Benchmark for C10H22Cl2N2O4 (P-1)

Volume. Calculations give 9.11 Å³/atom with r2SCAN+rVV10. In the lab it is 9.33 Å³/atom (120 K, diffraction).